{"formula": "lithium aluminum telluride (LiAlTe2)", "sg": "No. 33", "xc": "r2SCAN", "total magnetic moment per atom [Bohr magnetons per atom]": 0.00}
{"formula": "KNiPS4", "sg": "No. 140", "xc": "r2SCAN", "formation enthalpy [eV/atom]": -0.74}
{"formula": "La3Y3FePb2", "sg": "P-62m", "xc": "PBEsol", "formation enthalpy [eV/atom]": -0.32}
{"formula": "Sr2EuSbO6", "sg": "No. 225", "xc": "r2SCAN", "formation enthalpy [eV/atom]": -2.67}
{"formula": "TlAg5Se3", "sg": "No. 125", "xc": "HSE06", "calculated electronic band gap [eV]": 0.25}
{"formula": "Rb2PbThF8", "sg": "No. 6", "xc": "HSE06", "calculated smallest direct gap [eV]": 6.84}
{"formula": "HoScO2Br2", "sg": "Pmma", "xc": "r2SCAN+rVV10", "D_calc [g/cm³]": 5.86}
{"formula": "lithium iron(III) oxide (LiFeO2)", "sg": "No. 92", "xc": "PBE", "average volume per atom [Å³/atom]": 11.7}
{"formula": "Fe4Ta2O9", "sg": "No. 5", "xc": "r2SCAN+U", "total magnetic moment per atom [Bohr magnetons per atom]": 0.00}
{"formula": "Na4CuMn5O10", "sg": "No. 2", "xc": "r2SCAN", "maximum on-site magnetic moment [Bohr magnetons]": 3.26, "magnetisation μ0M [T]": 0.00, "magnetic energy difference ΔE = E_other − EFM (lowest-energy other order) [meV per magnetic atom]": -70}
{"formula": "V2Co3RhGa2", "sg": "No. 132", "xc": "PBE", "average volume per atom [Å³/atom]": 12.5}
{"formula": "LiFeF4", "sg": "No. 13", "xc": "r2SCAN+U", "formation enthalpy [eV/atom]": -2.79}
{"formula": "FrMo3O8", "sg": "No. 164", "xc": "r2SCAN", "maximum on-site magnetic moment [Bohr magnetons]": 1.38, "magnetisation μ0M [T]": 0.00, "magnetic energy difference ΔE = E_other − EFM (lowest-energy other order) [meV per magnetic atom]": -63}
{"formula": "gallium phosphate (GaPO4)", "sg": "No. 5", "xc": "r2SCAN", "formation enthalpy [eV/atom]": -2.28, "observed": "GaPO4 (trigonal, P3121): formation enthalpy -1413 kJ/mol"}
{"formula": "Cs2Ag2F9", "sg": "I-42m", "xc": "r2SCAN", "total magnetic moment per atom [Bohr magnetons per atom]": 0.08}
{"formula": "MnSc2VO6", "sg": "No. 146", "xc": "r2SCAN", "formation energy with respect to competing phases [meV/atom]": 51, "cohesive energy per atom [eV/atom]": 6.38}
{"formula": "Mn2TlSbTe", "sg": "I4mm", "case": "transition: Néel", "xc": "r2SCAN linear response", "mean-field T_N from linear-response exchange constants [K]": 888, "θCW (linear response) [K]": -1822, "linear-response magnon bandwidth W [meV]": 104}
{"formula": "Ni10Bi11", "sg": "No. 12", "xc": "r2SCAN+rVV10", "average volume per atom [Å³/atom]": 22.8}
{"formula": "Sr2MgP2", "sg": "No. 36", "xc": "r2SCAN", "D_calc [g/cm³]": 3.22, "formation energy with respect to competing phases [meV/atom]": -27, "cohesive energy per atom [eV/atom]": 3.65}
{"formula": "Cu2Hg3S2Cl6", "sg": "P-1", "xc": "r2SCAN+rVV10", "total magnetic moment per atom [Bohr magnetons per atom]": 0.00}
{"formula": "CsLiCd2S3", "sg": "No. 17", "xc": "r2SCAN", "formation enthalpy [eV/atom]": -1.08}
{"formula": "Rb3CrO4", "sg": "No. 4", "case": "element: Cr", "xc": "PBEsol+U+V", "average Hubbard interaction ⟨U⟩ by the linear-response (LR) method [eV]": 6.67, "linear-response inter-site V averaged over the ligands [eV]": 1.99, "d-orbital contribution to the valence band maximum from PBEsol+U+V [%]": 31}
{"formula": "stangersite (SnGeS3)", "sg": "No. 14", "xc": "PBE", "calculated smallest direct gap [eV]": 2.02, "observed": "band gap 2.23 eV"}
{"formula": "EuAuAs", "sg": "No. 194", "xc": "r2SCAN", "maximum on-site magnetic moment [Bohr magnetons]": 6.87, "magnetisation μ0M [T]": 1.15, "abs(P(EF)) [%]": 84, "magnetic energy difference ΔE = E_other − EFM (lowest-energy other order) [meV per magnetic atom]": 7, "observed": "saturation moment per atom 2.273 μB (in a saturating field, in the basal plane, 2 K, vibrating sample magnetometry)"}
{"formula": "K3FeO2(O2)", "sg": "C2/c", "xc": "r2SCAN+U", "formation enthalpy [eV/atom]": -1.42}
{"formula": "PO2Cl3", "sg": "P21", "xc": "r2SCAN+D4", "lattice energy (E_latt) [kJ mol⁻¹]": 67.9}
{"formula": "Sr2MnO3(OH)", "sg": "P21", "xc": "r2SCAN+U+rVV10", "maximum on-site magnetic moment [Bohr magnetons]": 3.15, "magnetisation μ0M [T]": 0.00, "magnetic energy difference ΔE = E_other − EFM (lowest-energy other order) [meV per magnetic atom]": -6}
{"formula": "CuGaSi2P4", "sg": "No. 121", "xc": "HSE06+D3", "calculated smallest direct gap [eV]": 1.26, "D_calc [g/cm³]": 3.65}
{"formula": "LiBe2BO4", "sg": "No. 121", "xc": "HSE06", "calculated electronic band gap [eV]": 8.62}
{"formula": "Cs3Rb3Ta2Te10", "sg": "P-62m", "xc": "r2SCAN+rVV10", "formation enthalpy [eV/atom]": -0.87}
{"formula": "CaBiO2Cl", "sg": "No. 107", "xc": "r2SCAN", "D_calc [g/cm³]": 5.63, "formation energy with respect to competing phases [meV/atom]": 29, "cohesive energy per atom [eV/atom]": 4.48}
{"formula": "UAlSi", "sg": "No. 194", "xc": "r2SCAN", "total magnetic moment per atom [Bohr magnetons per atom]": 0.00}